CdHgZn2S2Se2 (space group P3m1), 3 + 3 superlattice | DFT (PBEsol) | volume 23.7 Å³/atom
Ag2InGaSe4 (space group I-4), 1 + 1 superlattice | DFT (PBEsol) | volume 25.8 Å³/atom
palladium diarsenide (space group C2/c) | DFT (PBEsol) | volume 19.3 Å³/atom; vs lab value: PdAs2 (Pa-3): volume = 17.87 Å³/atom (diffraction)
tungsten dioxide, 2D slab, two layers, turned 180°, O over W | rev-vdW-DF2 | lattice constant a 2.831 Å | mean distance to the nearest neighbour 2.051 Å | height between the outermost atoms 7.537 Å | spacing of the two layers' centres 5.059 Å
Cs2AgAuO2 (space group C2/m), 1 + 1 superlattice | r2SCAN meta-GGA | density 5.488 g/cm³ | mean distance to the nearest neighbour 2.354 Å | lattice constant a 11.16 Å | lattice constant b 5.793 Å | lattice constant c 5.680 Å | β of the conventional cell 96.91 °
InGaSSe, sheet, two layers, turned 180°, S over Se | r2SCAN+D3(BJ) (remark: doubtful) | ionization energy 5.59 eV
Yb<sub>2</sub>RbTlS<sub>2</sub>Se<sub>2</sub> (space group R3m), 2 + 2 superlattice | DFT (PBEsol) (remark: doubtful) | formation energy -1.38 eV/atom
TiRu2Al (space group P4/mmm) | revPBE (remark: doubtful: the average over energy may be far from the value at the Fermi level itself, and can even change the other way) | density of states within about 0.4 eV of the Fermi level 0.563 states/eV per atom
BaAuBi (space group P6<sub>3</sub>/mmc) | PET-OMAD-S (machine-learned potential) | formation energy -0.77 eV/atom
KLaHf<sub>2</sub>O<sub>6</sub> (space group Pmm2) | optB88-vdW | formation energy -3.74 eV/atom
Ge<sub>2</sub>P<sub>2</sub>Te, 2D slab, two layers, parallel, P over Ge | PBE+D3 | density of states within about 0.2 eV of the Fermi level 0.385 states/eV per atom
Li<sub>2</sub>Cu<sub>2</sub>TiS<sub>4</sub> (space group Cm), 2 + 2 superlattice | PET-OMAD-S (machine-learned potential) | volume 17.9 Å³/atom
HfVSiGe (space group Pmm2) | MACE-MPA-0 (machine-learned potential) (remark: doubtful: it relaxed to a cell whose proportions differ from the given one's by over 8%) | elastic Debye temperature 301.1 K
gallium selenide, 2D slab | DFT-LDA | ionization energy 6.06 eV
SnSiCS, sheet | PBE+D3(BJ) (remark: doubtful) | electron affinity 3.53 eV
ordered NaMgSb<sub>0.5</sub>As<sub>0.5</sub> (space group Pmma), 1 + 1 superlattice | DFT (PBEsol) | mean distance from Sb to its 9 nearest neighbours 3.098 Å
BiSb (space group P21/m), 4 + 4 superlattice | PET-MAD-S 1.6 (machine-learned potential) | volume 34.3 Å³/atom
GeSb2S4, sheet | HSE06 hybrid DFT (remark: doubtful) | ionization energy 5.26 eV
Sr2Ca2As2O (space group Cmm2), 2 + 2 superlattice | MACE-MPA-0+D3(BJ) (machine-learned potential) | volume 24.8 Å³/atom
SnPbGe<sub>2</sub>P<sub>2</sub>As<sub>2</sub> (space group Cm), 1 + 1 superlattice | DFT (PBEsol) | density 6.656 g/cm³ | mean distance to the nearest neighbour 2.556 Å | lattice constant a 7.030 Å | lattice constant b 3.748 Å | lattice constant c 12.99 Å | β of the conventional cell 95.10 °
CoPdNi2Ge2Si2 (space group Pm), 2 + 2 superlattice | vdW-DF-C09 | density of states within about 0.4 eV of the Fermi level 0.308 states/eV per atom
ordered ZnSe<sub>0.5</sub>S<sub>0.5</sub> (space group P3m1), 4 + 4 superlattice | DFT-LDA | mean electron effective mass 0.12 m_e
H2CaCdO2Cl2 (space group P3m1), 3 + 3 superlattice | r2SCAN+D3(BJ) (remark: doubtful) | hole mass (harmonic mean over directions) 2.668 m_e
Zn<sub>2</sub>PBr, 2D slab, two layers, parallel, Br over Zn | revPBE+D3(BJ) (remark: doubtful) | electron affinity 3.77 eV